PET-OMat-S+D3(BJ) (machine-learned potential) predicts that a neutral Sn-on-Zr antisite in Hf2Zr2SnS10 (P-3m1) (45-atom cell, from the pure elements) has an energy of formation of 3.96 eV.

DFT (PBEsol) predicts that a MnP-type palladium monogermanide(010) slab (No. 62) (3.5 Å slab) has a specific surface energy of 1.17 J m⁻².

DFT (PBE) predicts that a wurtzite magnesium telluride(101̄0) slab (12.0 Å slab) has a computed electronic band gap of 2.42 eV. Experimentally, bulk MgTe (β, wurtzite, P63mc) has a band gap of 3.49 eV (direct).

DFT (PBEsol) predicts that the (0001) surface of Co3Ru (P63/mmc) (8.0 Å film) has a DOS spin polarization near EF of -1.12 % and a highest spin moment of any atom of 1.575 μ_B.

DFT (PBEsol) gives an ordered Hg₀.₅Zn₀.₅S(112̄0) slab (No. 156) (3.9 Å slab) a specific surface energy of 0.24 J m⁻².

DFT-LDA predicts that a neutral missing Ge atom in GeSi₂N₄ (No. 11) (supercell size: 28 atoms) (remark: doubtful: the moment doesn't fit the electron count, so bands are partly filled on this k-mesh) has a net spin magnetisation per cell of 3.595 μ_B and a highest spin moment of any atom of 0.583 μ_B.

PBE+D3(BJ) gives a two-dimensional (2D) nanosheet of 3R-tungsten disulphide (3L) (remark: doubtful) an IP of 5.00 eV. Experimentally, WS2 (R3m) has an ionisation energy of 5.74 eV (film, 1 layer).

DFT (PBEsol) gives a Sb dopant on a Si site in willemite-II trisilicon tetranitride (substitution level 1/12) (remark: doubtful: the moment doesn't fit the electron count, so bands are partly filled on this k-mesh) a net spin magnetisation per cell of 0.761 μ_B and a highest spin moment of any atom of 0.149 μ_B.

PBE+D3(BJ) gives a two-dimensional (2D) nanosheet of HfZrSe₂Te₂ (No. 12) (2L) an average DOS within approximately ±0.2 eV of the Fermi level of 0.180 states/eV per atom.

r2SCAN meta-GGA gives Al substituting for Hg (site 2 of 3) in HgS (P63mc) (1 in 18) a ΔE_sub of -2.01 eV.

DFT (PBEsol) gives a two-dimensional (2D) nanosheet of SnAsSe₃ an electron affinity χ of 4.51 eV.

DFT (PBE) predicts that the (100) surface plane of aluminum orthovanadate (AlVO₄) (No. 119) (3.7 Å slab) has an average nearest-neighbor distance of 1.762 Å, a film thickness t from the outermost nuclear positions of 2.679 Å and a minimum interatomic distance of 1.682 Å.

DFT-LDA gives a wurtzite zinc(II) sulfide(101̄0) slab (9.8 Å slab) a specific surface energy of 0.60 J m⁻².

MACE-MPA-0 (machine-learned potential) gives I substituting for Se (site 2 of 3) in ZrPt2Se6 (P-3m1) (1 in 24) (remark: doubtful: it includes the strain energy of another functional's geometry) a ΔE_sub of 0.41 eV.

DFT (PBEsol) gives SiC₂O₆ (No. 21) a mass density of 2.785 g/cm^3, an average nearest-neighbor distance of 1.397 Å, a lattice parameter a of 4.359 Å, a lattice constant b of 8.118 Å, a cell parameter along the c axis of 4.990 Å and an avg. distance from C to its 4 NNs of 1.385 Å.

SevenNet-l3i5+D3(BJ) (machine-learned potential) gives a neutral Ga vacancy (site 2 of 6) in Ga6AlAs7 (Cm) (42-atom cell, from the pure elements) an energy of formation of 2.32 eV.